Computed values

At the PBEsol level, Ag2MgBa (space group R-3m) shows a resistivity times mean free path, ρλ (mean over directions) of 14.80 10⁻¹⁶ Ω m², a resistivity times mean free path, ρλ (in the basal plane) of 12.66 10⁻¹⁶ Ω m², a resistivity times mean free path, ρλ (along c) of 22.39 10⁻¹⁶ Ω m², a Poisson's ratio (Hill average) of 0.290, a longitudinal speed of sound in a polycrystal of 3.234 km/s and a transverse speed of sound in a polycrystal of 1.759 km/s.
At the r²SCAN level, AgBa2As (space group R-3m) (remark: doubtful: two programs disagree under PBEsol) shows a hole mass (harmonic mean over directions) of 1.574 m_e.
According to HSE06, Mo2Ti2N3 (space group C2/m) has a density of states within about 0.2 eV of the Fermi level of 0.346 states/eV per atom.
According to PET-OMat-S (machine-learned potential), Au2AgSn2 (space group P3m1) has an elastic constant C44 of 3.46 GPa, a Poisson's ratio (Hill average) of 0.473, a longitudinal speed of sound in a polycrystal of 2.534 km/s, a transverse speed of sound in a polycrystal of 0.568 km/s and an elastic Debye temperature of 67.81 K.
According to AM05, GaLaSe2 (space group P21) (2 GPa) has a volume of 23 Å³ per atom.
At the GAM level, AlIn5P4Sb2 (space group P3m1) shows a shear modulus (Hill average) of 27.06 GPa, a Young's modulus (Hill average) of 68.06 GPa, an elastic constant C11 of 84.02 GPa, an elastic constant C12 of 29.17 GPa, an elastic constant C13 of 23.27 GPa and an elastic constant C33 of 102.3 GPa.
According to r²SCAN, Al2GeO5 (space group Cmcm) has a static dielectric constant of 12.
According to MACE-MPA-0 (machine-learned potential), Pb2CdSnSe4 (space group R3m) (-0.8% uniaxial strain along [0001]) has a volume of 28 Å³ per atom.
According to r²SCAN, Zn3CuTe4 (space group P-43m) (biaxial ε_∥ = -1%, (110) plane) has a volume of 27 Å³ per atom.
According to HISS, AlGaSe3 (space group Cc) has a hole mass (harmonic mean over directions) of 0.533 m_e, a shear modulus (Hill average) of 18.35 GPa, a Young's modulus (Hill average) of 45.47 GPa, a highest zone-centre vibration of the computed cell of 439.7 cm⁻¹, an energy of mixing from Ga2Se3 and Al2Se3 in the I41md structure of 1.883 meV/atom and a Poisson's ratio (Hill average) of 0.239.
According to r2SCAN+SOC, In2B4As3N3 (space group P3m1) has a formation energy of -0.1 eV per atom.
According to r²SCAN, PbMn4Ba2Ge3 (space group Amm2) (remark: doubtful: it relaxed to a cell whose proportions differ from the given one's by over 8%) has a magnetic moment of 1.6 μB per atom.
Experimentally, unstrained WP (Pnma) has a volume of 14.39 Å³/atom (diffraction). At the PET-OMat-S (machine-learned potential) level, orthorhombic WP (biaxial ε_∥ = -1%, (010) plane) shows a volume of 15 Å³ per atom.
According to HSE06, Sr4Bi2O (space group I4/mmm) has a formation energy of -1.6 eV per atom.
At the vdW-DF3-opt1 level, SnSi4C (space group Imm2) shows a volume of 19 Å³ per atom.
At the HSE06 level, RhNaTe2 (space group P-3m1) shows a calculated smallest direct gap of 1.136 eV.
At the GW (G0W0 from PBE) level, SrGe2Te3 (space group P-3m1) shows a calculated smallest direct gap of 1.475 eV.
At the HSE06 level, ordered Cd0.8Zn0.2S (space group I-4m2) shows a calculated band gap of 2.3 eV.
According to DD-RSH-CAM, B7NP6 (space group I-4m2) has a calculated band gap of 1.3 eV.
According to HSE06, Co3Fe2Ge (space group P-3m1) (-2% axial strain in the [0001] direction) has a volume of 12 Å³ per atom.
According to HSE06, MnCd2Cl6 (space group P-31m) has a calculated band gap of 4.3 eV.
According to LDA, Mg4SSe2Te (space group P-4m2) has a volume of 26 Å³ per atom.
At the r²SCAN level, In3Ga4P7 (space group R3m) (on the lattice of In3Ga4As7) shows a mean distance to the nearest neighbour of 2.485 Å and a mean distance from the P site to its 4 nearest neighbours of 2.540 Å.
At the r2SCAN+D3(BJ) level, TiTe3 (space group P21/m) (8 GPa) shows a lattice constant a of 5.690 Å, a lattice constant b of 3.573 Å, a lattice constant c of 9.371 Å, a density of 7.590 g/cm³, a mean distance to the nearest neighbour of 2.759 Å and a shortest distance from Ti to its first shell of neighbours of 2.749 Å.